Calculated properties

We ran DFT-r2SCAN on Ba₄SiGeS₄Se₄ (#6) and found that its minimum distance from Ba to its nearest neighbors is 3.191 Å and its longest Ba bond length in the first coordination shell is 4.129 Å.

When AuNiIn (#216) (on the lattice of AuAgIn) is calculated with DFT-r2SCAN, the mean distance to the closest neighbouring atom is 2.785 Å and the mean Ni-site bond distance (CN = 4) is 2.785 Å.

When Cd₂Mg₂SSe₃ (#38) is calculated with DFT-r2SCAN, the V/N is 27 Å^3/atom.

We ran DFT-HSE06 on Y₃Sc₂InN₆ (#12) and found that its enthalpy of formation is -1.5 eV atom⁻¹.

We ran DFT-r2SCAN on MgCu2SnSSe3 (Cm) and found that its V/N is 23 Å^3/atom.

We ran DFT-r2SCAN on Ca₂N₂F (#15) (+2% biaxial strain in the (001) plane) and found that its longest N bond length in the first coordination shell is 1.330 Å and its out-of-plane strain ε⊥ for the (001) orientation is -1.179 %.

We ran DFT-r2SCAN on TmBi₂O₄Br (#123) (-0.75% biaxial strain in the (001) plane) and found that its V/N is 17 Å^3/atom. In the lab, unstrained TmBi2O4Br (P4/mmm) shows a volume of 16.95 Å³/atom (diffraction).

We ran DFT (LDA) on RbYSeTe (#160) (remark: without LO-TO splitting) and found that its highest optical phonon frequency at Γ is 199 1/cm.

We ran DFT-HSE06 on Cs₃H₂F (#71) (-0.75% biaxial strain in the (001) plane) and found that its computed VBM–CBM gap is 3.7 eV.

When SrCd₂C₃N₆ (#12) is calculated with PET-OMAD-S (machine-learned potential), the GH is 21.46 GPa, the Young's modulus (Voigt–Reuss–Hill average) is 59.06 GPa, the highest Γ-point phonon frequency of the simulation cell is 2031 1/cm, the energy relative to the composition-weighted average of CdCN₂ and SrCN₂ in their R3̄m forms is 1.978 meV atom⁻¹, the Voigt-Reuss-Hill Poisson ratio ν_VRH is 0.376 and the polycrystalline longitudinal elastic wave velocity vl is 5.041 km s⁻¹.

When NiIr₇ (#225) is calculated with r2SCAN+rVV10, the net magnetic moment μ is 0.3 μ_B/atom.

We ran r2SCAN+D3(BJ)-ATM on Cd₂Zn₄Se₄STe (#1) (remark: doubtful: it includes the strain energy of another functional's geometry) and found that its enthalpy of formation is -0.8 eV atom⁻¹.

We ran DFT-r2SCAN on In₄BP₅ (#119) (on the lattice of Ga4BP5) and found that its computed VBM–CBM gap is 0.0 eV.

We ran DFT-PBEsol on AgInGa₄Te₃SSe₄ (#8) and found that its GH is 16.66 GPa, its Young's modulus (Voigt–Reuss–Hill average) is 43.28 GPa, its highest Γ-point phonon frequency of the simulation cell is 295.8 1/cm, its energy relative to the composition-weighted average of AgInGa₄S₄Se₄ and AgInGa₄Te₄Se₄ in their P4̄2m forms is 3.095 meV atom⁻¹, its Voigt-Reuss-Hill Poisson ratio ν_VRH is 0.299 and its polycrystalline longitudinal elastic wave velocity vl is 3.256 km s⁻¹.

We ran DFT-r2SCAN on YSeF (P-6m2) and found that its computed lowest direct band-gap energy E_dir is 1.888 eV.

We ran DFT-r2SCAN on ZnAlPSe (#160) (+1.6% biaxial strain in the (0001) plane) and found that its V/N is 22 Å^3/atom.

When InScAl₃N₅ (#160) (+2.4% uniaxial strain along [0001]) is calculated with AM05, the elastic strain energy is 6.734 meV atom⁻¹ and the uniaxial stress (tension positive) is 7.537 GPa.

When KNaI₂Cl₄ (#2) is calculated with r2SCAN+D4 (remark: doubtful), the hole effective mass (harmonic mean over directions) is 1.952 m0.

When Sc₂AsSe (#59) is calculated with OFR2, the density of electronic states g(E) within roughly 0.2 eV on either side of the Fermi level is 0.364 states/eV per atom.

We ran DFT-r2SCAN on ZrNbZn (#107) and found that its enthalpy of formation is -0.1 eV atom⁻¹.

When zinc monoxide (ZnO) (#186) (+1% biaxial strain in the (11-20) plane) is calculated with GW (G0W0@r2SCAN), the computed lowest direct band-gap energy E_dir is 2.173 eV. In the lab, unstrained ZnO (wurtzite, P63mc) shows a band gap of 3.37 eV.

When Y₄MnFeZn₂C₂ (#139) is calculated with HSEsol, the net magnetic moment μ is 0.6 μ_B/atom.

When Hf2VIn (P4/mmm) is calculated with PET-OMat-S (machine-learned potential), the lowest optical phonon frequency at Γ (imaginary shown as negative) is 88.91 1/cm.

We ran PET-OMat-S+D3(BJ) (machine-learned potential) on beta-moly disilicide (#180) (+2.4% biaxial strain in the (10-10) plane) (remark: without LO-TO splitting) and found that its highest optical phonon frequency at Γ is 403 1/cm. Experiment gives unstrained MoSi2 (I4/mmm) a highest zone-centre phonon of 440 cm⁻¹ (Raman scattering).

We ran DFT (LDA) on HfPtSi (F-43m) (at 7.5 GPa) and found that its computed VBM–CBM gap is 1.5 eV.

When Zn2Si2PAs3 (C2) is calculated with DFT-r2SCAN, the mean nearest-neighbour (NN) distance of silicon for a coordination number of 4 is 2.338 Å.

When NbWSiC₃ (#156) (+1.6% biaxial strain in the (10-10) plane) is calculated with r2SCAN-L, the V/N is 13 Å^3/atom.

When scandium sesquiselenide (Sc₂Se₃) (#62) is calculated with DFT-PBEsol, the GH is 31.79 GPa, the Young's modulus (Voigt–Reuss–Hill average) is 83.97 GPa, the Voigt-Reuss-Hill Poisson ratio ν_VRH is 0.321, the polycrystalline longitudinal elastic wave velocity vl is 4.769 km s⁻¹, the transverse sound velocity vt of the polycrystalline aggregate is 2.449 km s⁻¹ and the elastic Debye temperature θD is 298.5 K.

When HfSiO4 (I41/amd) is calculated with MACE-MPA-0 (machine-learned potential), the enthalpy of formation is -3.4 eV atom⁻¹. Experiment gives HfSiO4 (I41/amd) a formation enthalpy of -2050.6 kJ/mol (hafnon (zircon structure), 298 K, drop solution calorimetry).

When Rb₂PbZnF₆ (#225) is calculated with PET-MAD-S 1.6 (machine-learned potential), the lowest optical phonon frequency at Γ (imaginary shown as negative) is -60.44 1/cm.

We ran DFT-r2SCAN on ScNaO2 (R-3m) and found that its V/N is 14 Å^3/atom.

We ran WC on Ba₂AgN (#160) and found that its conduction-band effective mass is 0.23 m0.